First-principles data

formula & system & functional & remark & highest optical phonon frequency at Γ [cm-1] & experiment \\
\hline
hexagonal molybdenum ditelluride & +1.2% shear strain between [11-20] and [0001] & rVV10 & without LO-TO splitting & 273 & unstrained MoTe2 (P63/mmc): highest zone-centre phonon 290 cm⁻¹ (micro-Raman) \\
Rh2O3(II)-type indium(III) oxide & - & r²SCAN+D4 & without LO-TO splitting & 625 & In2O3 (cubic bixbyite, Ia-3): highest zone-centre phonon 628 cm⁻¹ (powder, 300 K, Raman scattering) \\